According to HSE06, hexagonal InS (P6_3/mmc, No. 194) has a calculated minimum direct energy gap of 1.76 eV. In the lab, InS (orthorhombic, Pnnm) shows a smallest direct gap of 2.58 eV (single crystal, 10 K, optical absorption).
At the r2SCAN+U level, hexagonal HgNiO3 (P6_3/m, No. 176) (nonmagnetic calculation) shows a calculated minimum direct energy gap of 1.90 eV.
At the HSE06 level, Sm5TaMoO12 (C2) (remark: 4f levels left out) shows a calculated minimum direct energy gap of 2.48 eV.
According to HSE06, BeTe (P63mc) has a calculated minimum direct energy gap of 3.72 eV. When BeTe (F-43m) is measured, the smallest direct gap is 4.1 eV (298 K).
According to HSE06, tetragonal SnI2 (P4_2/mnm, No. 136) has a calculated minimum direct energy gap of 2.09 eV. In the lab, SnI2 (layered 2H-PbI2 type (1T) monolayer, P-3m1) shows a band gap of 2.94 eV (monolayer, film, scanning tunnelling spectroscopy).
According to PBE0, RbSc2TaO6 (R-3) has a calculated minimum direct energy gap of 6.82 eV, a calculated energy gap including spin-orbit interaction of 6.73 eV, a crystal density of 4.35 g/cm3 and an energy above the convex hull of competing phases of 49 meV per atom.
At the HSE06 level, monoclinic Ga2Al2SnO8 (C2/m, No. 12) shows a calculated minimum direct energy gap of 4.72 eV.
At the r2SCAN+rVV10 level, rhombohedral SrThAsP (R3m, No. 160) shows a calculated minimum direct energy gap of 0.94 eV.
According to r2SCAN, hexagonal ZnO (P6_3mc, No. 186) has a calculated minimum direct energy gap of 1.18 eV. In experiments on ZnO (wurtzite, P63mc), the band gap is 3.37 eV (bulk).
At the HSE06 level, monoclinic LaSmTa2O8 (P2_1, No. 4) (remark: 4f levels left out) shows a calculated minimum direct energy gap of 5.32 eV and a calculated energy gap including spin-orbit interaction of 5.10 eV.
At the HSE06 level, tetragonal CuAl4As3Te2 (I-4m2, No. 119) shows a calculated minimum direct energy gap of 1.46 eV and a calculated energy gap including spin-orbit interaction of 1.31 eV.
According to HSE06, ilmenite-type LiAsO3 has a calculated minimum direct energy gap of 6.23 eV, a crystal density of 4.53 g/cm3 and an energy above the convex hull of competing phases of -23 meV per atom. Experimentally, LiAsO3 (C2/c) has a density of 3.66 g/cm³ (single crystal, pycnometry).